| crystal | space group | system | measured | theory | remark | result |
|---|---|---|---|---|---|---|
| ferroelectric lithium niobate | - | - | bulk modulus 114.9 GPa (trigonal, single crystal, 293 K, Hill average of single-crystal constants, adiabatic, resonance) | PET-MAD-S 1.6 (machine-learned potential) | - | bulk modulus 108 GPa |
| CoFe | Cmmm, #65 | (100) slab, 8.3 Å film | - | PBEsol | - | spin polarisation near the Fermi level -64.57 %; largest spin moment on one atom 2.865 μB |
| BiSSbTe2 | R3m, #160 | freestanding sheet, 2 layers | - | LDA+SOC | doubtful | electron affinity 4.99 eV |
| Na3Sn | - | (100) thin film, about 10 Å thick, with Cd for the outermost Na | - | r2SCAN+D3(BJ)+SOC | doubtful | density of states within about 0.2 eV of the Fermi level 0.310 states/eV per atom |
| beta1-NiZn | - | (110) slab, 9.6 Å film | - | PBEsol | - | work function 4.56 eV |
| NbTe4W | - | freestanding sheet | - | PBEsol | doubtful | density of states within about 0.4 eV of the Fermi level 0.570 states/eV per atom |
| NiWO4 | P2/c | (001) surface, 9.8 Å film | - | PBEsol | - | largest spin moment on one atom 1.515 μB |
| InAlO3 | P63/mmc | (10-10) surface, 11.3 Å film | - | PBE+D3(BJ) | - | electron affinity 4.21 eV |
| Hf3Si8W | Amm2, #38 | - | - | r²SCAN | - | lattice constant a 7.192 Å; lattice constant b 3.626 Å; lattice constant c 14.39 Å |
| AlAs2In4P3 | Cm, #8 | - | - | r2SCANh+D4 | - | calculated widest gap near the Fermi level 1.371 eV; calculated gap between filled and empty levels 1.371 eV |
| SnPb2SeTe2 | P-3m1 | (10-10) surface, 11.5 Å film | - | HSE06 | - | calculated band gap 0.67 eV |
| RhTaO4 | I41md | - | - | PBEsol | - | hole mass (harmonic mean over directions) 1.361 m_e |
| rock salt lead telluride | Fm-3m, #225 | (110) slab, 9.1 Å film | - | PBEsol | - | mean distance to the nearest neighbour 3.032 Å; distance between the film's outermost nuclei 7.079 Å; shortest distance between two atoms 3.026 Å |
| Cd2SSe2Sn | P3m1, #156 | Ga atom occupying a Cd lattice site (GaCd) (next to 6 Se), 12.5% Ga | - | r²SCAN | - | density of states within about 0.4 eV of the Fermi level 0.135 states/eV per atom |
| MoN2Ta | P3m1, #156 | (11-20) slab, 6.1 Å film | - | r²SCAN | doubtful: it includes the strain energy of another functional's geometry | surface energy 1.16 J/m² |
| AlGaNP | P3m1, #156 | (11-20) slab, 5.3 Å film | - | HSE06 | - | electron affinity 4.06 eV |
| IrO4Pt | P-3m1, #164 | - | - | PBE+D3(BJ) | - | density of states within about 0.4 eV of the Fermi level 0.390 states/eV per atom |
| B2 AlPd | Pm-3m | (110) surface, 8.6 Å film | - | PBEsol | - | surface energy 1.37 J/m² |
| RbTl2Bi | I4/mmm | neutral Rb vacancy, under -0.8% of biaxial strain in the (001) plane, 32-atom cell, from the pure elements | - | PET-OMAD-S (machine-learned potential) | - | defect formation energy 0.75 eV |
| TaGe2 | P3212 | As substituting for Ge, 1 in 18 | - | optB88-vdW | doubtful: it includes the strain energy of another functional's geometry | substitution energy 0.16 eV |
| fluorite-type CoSi2 | Fm-3m | (111) surface, 15.3 Å film | - | optB86b-vdW | - | density of states within about 0.2 eV of the Fermi level 0.472 states/eV per atom |
| FeB-type zirconium monogermanide | - | - | - | PBEsol | - | lattice constant a 7.016 Å; lattice constant b 3.893 Å; lattice constant c 5.363 Å; density 7.430 g/cm³; mean distance to the nearest neighbour 2.678 Å; shortest distance between two atoms 2.632 Å |
| IrRuSnZn | P4mm, #99 | (110) slab, 6.6 Å film | - | PBEsol | - | work function 4.82 eV |
| BeP2Sn | I-42d, #122 | (110) slab, 5.7 Å film | - | BLYP | doubtful: it includes the strain energy of another functional's geometry | surface energy 0.72 J/m² |
| KNaTe | F-43m, #216 | - | KNaTe (Pnma): volume 33.78 Å³/atom (diffraction) | PBE | - | volume 39.8 Å³ per atom |
| AsGaInP | Cm, #8 | - | - | PBE | - | lattice constant a 13.70 Å; lattice constant b 4.127 Å; lattice constant c 11.73 Å; β of the conventional cell 115.2 ° |
| CdI2-type hafnium disulfide | - | freestanding sheet, 3 layers | - | LAK | - | electron affinity 5.10 eV |
| CoNi3Si8 | C2/m, #12 | Zn atom occupying a Ni lattice site (ZnNi) (site 2 of 2), 1 in 9 | - | LDA | - | lattice constant a 6.585 Å; lattice constant b 3.791 Å; lattice constant c 12.60 Å; mean distance from the doped site to its 8 nearest neighbours 2.432 Å; change in volume per atom 2.378 % |
| Se4SnTi | - | In atom occupying a Sn lattice site (InSn) in a sheet, 25% In | - | LDA | - | density of states within about 0.4 eV of the Fermi level 0.352 states/eV per atom |
| In3AlGa4As8 | Pm | - | - | PBEsol | doubtful: it includes the strain energy of another functional's geometry | energy of mixing from In3Ga5As8 and In3Al5As8 in the Amm2 structure 0.591 meV/atom |
| AlAs3Ga2 | Cm, #8 | neutral Ga vacancy (VGa), 36-atom cell | - | r²SCAN | - | calculated widest gap near the Fermi level 1.217 eV; calculated gap between filled and empty levels 0.000 eV |
| ordered Ga0.5Al0.5N | R-3m, #166 | (11-20) slab, 8.9 Å film | - | LDA | - | calculated smallest direct gap 0.390 eV |